Calculated properties

compound & symmetry & system & functional & volume [Å³ per atom] & experiment \\
\hline
trigonal InGa2P3 & P3m1 & +1.6% biaxial strain in the (0001) plane & PBEsol & 22.3 & - \\
monoclinic ordered Sr0.5Ca0.5N2 & C2 & - & MACE-MPA-0 (machine-learned potential) & 15.3 & - \\
trigonal Zr2S2SeTe & P3m1 & - & LDA & 23.3 & - \\
orthorhombic Sc3AuGa2AlGe2 & Amm2 & - & r2SCAN+SOC & 17.9 & - \\
cubic MnAu2Ga & Fm-3m & +2.4% uniaxial strain along [110] & PBEsol & 15.8 & - \\
cubic AgZrRuRh & F-43m & - & PET-OMat-S (machine-learned potential) & 16.6 & - \\
L12 Ni3Ge & Pm-3m & -1.5% biaxial strain in the (111) plane & PBEsol & 10.7 & - \\
trigonal Hf2SnS2Se4 & P3m1 & - & rVV10 & 25.1 & - \\
tetragonal CeFeGe3 & I4mm & at 5 GPa & LDA & 16.5 & - \\
triclinic CsSnTeS2 & P1 & - & HSE06 & 37.9 & - \\
rhombohedral GePTe3 & R-3 & -1.5% biaxial strain in the (0001) plane & vdW-DF3-opt2 & 28.1 & - \\
α-CuGaO2 & - & +1% biaxial strain in the (10-10) plane & HSE06 & 11.1 & unstrained CuGaO2 (R-3m): volume 11.32 Å³/atom (diffraction) \\
tetragonal IrPt3 & I4/mmm & - & r2SCAN+rVV10 & 14.8 & - \\
orthorhombic CaNi2Si & Pmmn & - & r2SCAN & 16.8 & CaNi2Si (P63/mmc): volume 17.16 Å³/atom (diffraction) \\
rhombohedral Ca2Ir3Si & R-3m & - & vdW-DF2 & 18.9 & - \\
1T-HfSe2 & - & +0.8% uniaxial strain along [1-100] & rev-vdW-DF2 & 25.0 & - \\
orthorhombic ordered Cs0.5Rb0.5Te & Pmc2_1 & - & r2SCAN & 43.4 & - \\
monoclinic AlHF2 & C2/c & - & PET-OMAD-S (machine-learned potential) & 10.6 & - \\
triclinic LiAgIn2Se3S & P1 & - & PBEsol & 25.6 & - \\
cubic MgYAu2 & Fm-3m & - & HSE06 & 20.7 & - \\
WRuIrRh & F222 & - & HSE06 & 14.0 & - \\
orthorhombic NiAl & Pmmn & - & r2SCAN & 12.2 & NiAl (Pm-3m): volume 11.96 Å³/atom (diffraction) \\
GaAl2As3 & I-4m2 & -2.4% biaxial strain in the (110) plane & PBEsol & 22.3 & - \\
Na2ThP2 & P-3m1 & - & r2SCAN+SOC & 24.6 & - \\